CrTa2O6 [C2/m] by r²SCAN+U => average volume per atom 12 Å³/atom [measured: CrTa2O6 (P21/c): volume = 11.64 Å³/atom (diffraction)]
Sc4MgC2Te [P-6m2] by r2SCAN => E_f -0.7 eV/atom
C15H12CuIN2O [P-1] by r²SCAN+rVV10 => main component Vzz of the EFG tensor at Cu -5.39 ×10²¹ V/m², η of the EFG at Cu 0.37, Cu quadrupolar coupling magnitude 28.7 MHz, highest nuclear quadrupole resonance frequency of copper 14.7 MHz, main component Vzz of the EFG tensor at O -13.0 ×10²¹ V/m², η of the EFG at O 0.25
Cs2SrV4O12 [P4/mmm] by r2SCAN => slope of Eg versus pressure 10.3 meV/GPa, calculated bandgap volume deformation potential αV -0.54 eV, calculated direct band gap deformation potential ∂Eg,dir/∂ln V -0.54 eV, bulk modulus of elasticity 52.8 GPa
La5InSn3 [P63/mcm] by r2SCAN => plasma frequency ωp 2.19 eV, root-mean-square Fermi velocity 2.68 ×10⁵ m/s, λ × ρ0 31.4 ×10⁻¹⁶ Ω m², smallest intraband plasma frequency 1.54 eV, largest principal value of ωp 3.11 eV, product of bulk resistivity and mean free path (ρ0λ) along the optimal axis 16.8 ×10⁻¹⁶ Ω m²
NiPd [R-3m] by r2SCAN => avg. Bader vol. (Ni) 11.4 Å³, avg. Bader vol. (Pd) 14.9 Å³
BaNbVO6 [P3] by r2SCAN => E_f -2.9 eV/atom
Ca3Mg7In4 [C2/m] by r2SCAN => width of the hyperbolic frequency range 0.00 eV, avg. Im ε_inter for λ from 800 to 2500 nm 44
TiTaNb6 [Amm2] by r2SCAN => shear modulus 33.9 GPa, modulus of elasticity in tension 95.3 GPa, Poisson's ratio ν 0.41, ρ 9.11 g/cm³, bulk modulus of elasticity 168 GPa, universal anisotropic index 0.93
LaCoSn [C2/m] by r2SCAN => magnetization M 0.0 μB/atom
cotunnite-type SnCl2 [Pnma] by r²SCAN+rVV10 => me* 0.86 m_e
AgBiSeS [P63mc] by r²SCAN+rVV10 => basal-plane hole effective mass 1.1 m_e, hole eff. mass (c direction) 1.5 m_e